Simulation summary

* CrSi2-type TaGe₂: PET-OMat-S (machine-learned potential) (remark: without LO-TO splitting) maximum zone-center phonon frequency (no LO-TO splitting) 238 1/cm
* rhombohedral NbV₂MoS₆ (No. 146): GGA-PBEsol net magnetic moment μ 0.1 μB/atom
* rhombohedral KLiBi₂O₆ (No. 160): LAK density of states N(E) averaged over approximately EF ± 0.2 eV 1.055 states/eV per atom
* hexagonal La₅Sn₃ (No. 193): r²SCAN density of states N(E) averaged over approximately EF ± 0.4 eV 0.892 states/eV per atom
* hexagonal WMoS₂Se₂ (No. 187), +1% biaxial strain in the (0001) plane: PBEsol+D3(BJ)-ATM total energy per atom referenced to zero strain 3.044 meV atom⁻¹, average in-plane stress (tensile positive) 2.716 GPa
* orthorhombic NaMgF₃ (No. 63), started as Cmc21: PBEsol+D3 ΔEf -3.4 eV atom⁻¹ [observed: NaMgF3 (Pnma): formation enthalpy = -1702 kJ/mol (powder, 298 K, precipitation calorimetry)]
* orthorhombic TiNiAl₄ (No. 38): GGA-PBEsol density of states N(E) averaged over approximately EF ± 0.2 eV 0.545 states/eV per atom
* monoclinic Ni₂Cu₃Al (No. 6), -2.4% biaxial strain in the (001) plane: EAM (force field) total energy per atom referenced to zero strain 9.936 meV atom⁻¹, average in-plane stress (tensile positive) -5.935 GPa
* LuYO3 (P3m1): MS2 (remark: doubtful) me* 0.81 m₀
* wurtzite CdSe (No. 186), +2% uniaxial strain along [0001], other dimensions held: bond-order (force field) total energy per atom referenced to zero strain 3.067 meV atom⁻¹, uniaxial stress (tension positive) 1.767 GPa
* Sc2AgGeN4 (P-6m2): vdW-DF-C09 (remark: doubtful: it includes the strain energy of another functional's geometry) ΔEf -0.9 eV atom⁻¹
* As₂Se₃, atomically thin sheet: PBEsol+D3 computed energy gap 1.4 eV
* tetragonal Fe₃Ni₃Cd₂C₂ (No. 99): PET-OMat-S (machine-learned potential) (remark: without LO-TO splitting) maximum zone-center phonon frequency (no LO-TO splitting) 610 1/cm
* orthorhombic MnFe₂NiB₂ (No. 42), +3.6% shear strain between [100] and [010]: r²SCAN net magnetic moment μ 1.2 μB/atom
* monoclinic PdNi₇Si₈ (No. 6): GGA-PBE shortest Si–neighbor distance in the first coordination shell 2.254 Å, longest Si bond length in the first coordination shell 2.789 Å
* trigonal In₃GaTe₂Se₂ (No. 156), +0.5% uniaxial strain along [1-100]: HSE03 computed energy gap 0.6 eV
* SnPtSe₄, atomically thin sheet, +2% biaxial strain in its plane: revPBE E_vac − E_CBM 4.5 eV
* rhombohedral NiCoAl₅ (No. 160): GGA-PBEsol ρ_calc 4.339 g/cm^3, mean NN distance 2.533 Å, cell length a 2.756 Å, cell length c 44.06 Å, average of the 12 shortest interatomic distances from the Co site 2.600 Å
* orthorhombic Zr₂SiGe (No. 31), -3% biaxial strain in the (001) plane: PET-OMat-S (machine-learned potential) total energy per atom referenced to zero strain 29.38 meV atom⁻¹, average in-plane stress (tensile positive) -9.050 GPa
* Bi2TiWO8 (C2), +2.4% uniaxial strain along [010], other dimensions held: GGA-PBE me* 0.88 m₀
* rhombohedral CuGaOSe (No. 160), at 6 GPa: GGA-PBEsol density of states N(E) averaged over approximately EF ± 0.2 eV 0.377 states/eV per atom, mean Fermi velocity ⟨vF⟩ 3.078 10⁵ m/s
* trigonal SnSi₂C₃ (No. 156), -2% biaxial strain in the (0001) plane: PET-OMAD-S (machine-learned potential) volume per atom 12 A^3/atom
* In4S3Te3 (C2/m), -1% biaxial strain in the (100) plane: LDA density of states N(E) averaged over approximately EF ± 0.2 eV 0.154 states/eV per atom
* tetragonal Hf₂NbTiO₈ (No. 111), +0.75% biaxial strain in the (001) plane: SevenNet-0 (machine-learned potential) total energy per atom referenced to zero strain 1.417 meV atom⁻¹, average in-plane stress (tensile positive) 2.767 GPa
* monoclinic Ag₂SnHfO₄ (No. 8): MACE-MPA-0 (machine-learned potential) (remark: doubtful: it includes the strain energy of another functional's geometry) ΔEf -1.6 eV atom⁻¹
* cubic ZrMoCo₄ (No. 216): GGA-PBEsol ρ_calc 9.429 g/cm^3, mean NN distance 2.497 Å, cell length a 6.679 Å, average of the 16 shortest interatomic distances from the Zr site 2.800 Å
* hexagonal Nb₂CrN₃ (No. 187): SevenNet-l3i5 (machine-learned potential) lowest zone-center optical phonon frequency (negative if imaginary) -82.46 1/cm
* orthorhombic Fe₄SnGe₇ (No. 38): GGA-PBEsol ΔEf -0.1 eV atom⁻¹
* orthorhombic KNbO₃ (No. 38), +1% uniaxial strain along [100]: LDA computed energy gap 2.0 eV
* Ni2Ge (P63/mmc), at 10 GPa: GGA-PBEsol volume per atom 11 A^3/atom
* wurtzite AlAs: LDA volume per atom 22 A^3/atom [observed: AlAs (F-43m): volume = 22.67 Å³/atom (diffraction)]
* orthorhombic SnHgSeTe (No. 25): rSCAN volume per atom 29 A^3/atom